Simulation summary

RbNb(PO4)2 in R-3, no. 148 by r2SCAN meta-GGA -> volume 15.5 Å³ per atom
KCu4S3 in P4/mmm, no. 123 by r2SCAN+rVV10 -> volume 16.9 Å³ per atom
CaTl3 in Pm-3m, no. 221 by r2SCAN meta-GGA -> volume 28.0 Å³ per atom [measured: volume 27.54 Å³/atom (diffraction)]
LiAuF6 in R-3, no. 148 by r2SCAN meta-GGA -> volume 12.1 Å³ per atom
Li3Y3PbBi2 in P-6m2, no. 187 by r2SCAN meta-GGA -> volume 24.1 Å³ per atom
Y2O2(C2O4) in C2/m, no. 12 by r2SCAN meta-GGA -> volume 11.8 Å³ per atom
B2 ReAl by r2SCAN meta-GGA -> volume 14.1 Å³ per atom
NaH in F-43m, no. 216 by r2SCAN+rVV10 -> volume 17.3 Å³ per atom [measured: NaH (Fm-3m): volume 14.53 Å³/atom (diffraction)]